Calculations on orthorhombic HfTa$_2$C [#65] with HSE03 yield a calculated band gap of 0.00 eV.
Calculations on tetragonal Ti$_4$AgAl$_5$ [#123] with DFT-PBEsol yield a calculated band gap of 0.00 eV.
Calculations on orthorhombic MnFePtPd [#44] with hybrid DFT (HSE06) (remark: doubtful: it relaxed to a cell whose proportions differ from the given one's by over 8%) yield a calculated band gap of 0.00 eV.
Calculations on trigonal InAl$_5$P$_2$As$_4$ [#156] (at 1 GPa) with DFT (r2SCAN) yield a calculated band gap of 0.97 eV.
With hybrid DFT (HSE06), we obtain for monoclinic Hf$_4$N$_5$ [#12] a calculated band gap of 0.00 eV.
Calculations on monoclinic SiBr$_4$ [#15] with DD-r²SCANH yield a calculated band gap of 7.38 eV.
Calculations on SnO2 [Fd-3m] with hybrid DFT (HSE06) yield a calculated band gap of 3.69 eV. When SnO2 (rutile, P42/mnm) is measured, the band gap is 3.7 eV.
With DFT (LDA), we obtain for orthorhombic SrPbHf$_2$O$_6$ [#51] (Pmma order with 67% unlike pairs) a calculated band gap of 3.34 eV.
With hybrid DFT (HSE06), we obtain for orthorhombic V$_3$Pb [#63] a calculated band gap of 0.00 eV. Experiment gives V3Pb (A15, Pm-3n) a band gap of 0 eV (a metal, no gap).
With hybrid DFT (HSE06), we obtain for rhombohedral La$_2$MnNiO$_6$ [#148] a calculated band gap of 2.60 eV. When La2MnNiO6 (monoclinic B-site ordered double perovskite, P21/c) is measured, the band gap is 1.42 eV (ceramic, UV-visible absorption).
With hybrid DFT (HSE06), we obtain for orthorhombic Cu$_3$Ti [#59] a calculated band gap of 0.00 eV.
With DFT-PBEsol, we obtain for trigonal In$_4$N$_2$PAs [#156] a calculated band gap of 0.00 eV.
With PBEsol+D3, we obtain for InGa4N2As3 [R3m] a calculated band gap of 0.00 eV.
Calculations on monoclinic C$_2$H$_4$N$_4$ [#14] (at 1 GPa) with evGW0@PBEsol yield a calculated band gap of 8.00 eV.
With r²SCANh, we obtain for triclinic C$_6$H$_6$In$_2$F$_2$S$_4$ [#2] (at 1 GPa) a calculated band gap of 4.07 eV.
With TPSS, we obtain for cubic CsKNaYCl$_6$ [#216] a calculated band gap of 5.37 eV.
With PBEsol0, we obtain for FeGaI6 [Cm] a calculated band gap of 2.82 eV.
Calculations on 2H delafossite CuCrO$_2$ (spins parallel) with hybrid DFT (HSE06) yield a calculated band gap of 3.07 eV. Experiment gives CuCrO2 (R-3m) a band gap of 3.2 eV.
Calculations on orthorhombic TaNbW$_6$S$_{12}$Se$_4$ [#44] with HSE06+D3(BJ) yield a calculated band gap of 0.00 eV.
Calculations on CoAu3In2 [Cm] with HSEsol yield a calculated band gap of 0.00 eV.
Calculations on orthorhombic Cs$_2$PbClI$_3$ [#71] with rSCAN yield a calculated band gap of 2.29 eV.
With hybrid DFT (HSE06), we obtain for tetragonal ordered TaW$_{0.8}$Mo$_{0.2}$ [#123] (-1.5% uniaxial strain along [110]) a calculated band gap of 0.00 eV.
With hybrid DFT (HSE06), we obtain for tetragonal MoZrTi$_2$O$_8$ [#89] a calculated band gap of 1.79 eV.
With DD-r²SCANH, we obtain for tetragonal K$_2$O$_8$IBr [#119] a calculated band gap of 6.99 eV.